Q: What does B3LYP give for the lithium copper arsenide Li2CuAs (F-43m)?
A: The calculated smallest valence-to-conduction band gap at the same k-point is 1.802 eV.

Q: What does HSE06 hybrid DFT give for Mg1 O8 S2 Sr1 (R-3) (+3% biaxial strain in the (0001) plane)?
A: The calculated smallest valence-to-conduction band gap at the same k-point is 7.912 eV, the elastic strain energy is 7.826 meV/atom and the mean in-plane stress (negative in compression) is 3.344 GPa.

Experiment gives unstrained LaGaO3 (Pnma) a band gap of 4.4 eV.
Task: estimate the r2SCAN meta-GGA result for rhombohedral LaGaO3 (R-3c) (+3.6% uniaxial strain along [1-100], other dimensions held).
Answer: calculated smallest valence-to-conduction band gap at the same k-point 4.067 eV

Q: What does HSEsol give for the calcium zinc oxide CaZn3O4 (R3m)?
A: The calculated smallest valence-to-conduction band gap at the same k-point is 2.569 eV.

Q: What does HSE06 hybrid DFT give for the silver rhodium sulfide AgRhS2 (R-3m)?
A: The calculated smallest valence-to-conduction band gap at the same k-point is 2.235 eV.

Task: estimate the HSE06 hybrid DFT result for the indium gallium selenide InGaSe2 (I4/mcm) (on the lattice of InGaTe2).
Answer: calculated smallest valence-to-conduction band gap at the same k-point 0.847 eV

Q: What does MS-PBEl give for diamond-cubic Ge (remark: doubtful: the gap is so narrow that the bands may be crossed or inverted)?
A: The calculated smallest valence-to-conduction band gap at the same k-point is 0.142 eV.

Q: What does GW (G0W0 from HSE06) give for spinel CdAl2O4 (Fd-3m)?
A: The calculated smallest valence-to-conduction band gap at the same k-point is 5.346 eV.

Q: What does HSE06 hybrid DFT give for Al2 Cs2 P2 S1 (C2/m) (-2% biaxial strain in the (001) plane)?
A: The calculated smallest valence-to-conduction band gap at the same k-point is 2.765 eV, the elastic strain energy is 6.004 meV/atom and the mean in-plane stress (negative in compression) is -1.778 GPa.

In experiments on unstrained TaNO (P21/c), the smallest direct gap is 2.67 eV (powder, optical).
Task: estimate the r2SCAN meta-GGA result for beta-TaNO (+1.6% biaxial strain in the (010) plane, other dimensions held).
Answer: calculated smallest valence-to-conduction band gap at the same k-point 2.619 eV

Q: What does M08-SO give for the barium strontium niobium oxide Ba3SrNb2O9 (P-3m1)?
A: The calculated smallest valence-to-conduction band gap at the same k-point is 7.510 eV.

Q: What does HISS+SOC give for stannite-type Cu2HgSiTe4 (+3% biaxial strain in the (110) plane, other dimensions held)?
A: The calculated smallest valence-to-conduction band gap at the same k-point is 0.801 eV, the elastic strain energy is 18.50 meV/atom and the mean in-plane stress (negative in compression) is 3.303 GPa.

Task: estimate the rev-vdW-DF2 result for Al1 P1 Se1 Si1 (P3m1) (on the lattice of AlAsSiSe) (remark: doubtful: two programs disagree under rev-vdW-DF2).
Answer: calculated smallest valence-to-conduction band gap at the same k-point 1.062 eV

In experiments on O2 Si1 (P42/mnm), the optical gap is 8.75 eV (single crystal, 290 K, optical absorption threshold).
Q: What does GW (G0W0 from HSE06) give for O2 Si1 (C2)?
A: The calculated smallest valence-to-conduction band gap at the same k-point is 9.209 eV.

Q: What does mBJ give for Ag1 La1 Pb1 Se1 Te2 (Cmcm)?
A: The calculated smallest valence-to-conduction band gap at the same k-point is 1.500 eV.

Task: estimate the HSE06 hybrid DFT result for CsRbCa2AsSb (P4mm).
Answer: calculated smallest valence-to-conduction band gap at the same k-point 2.208 eV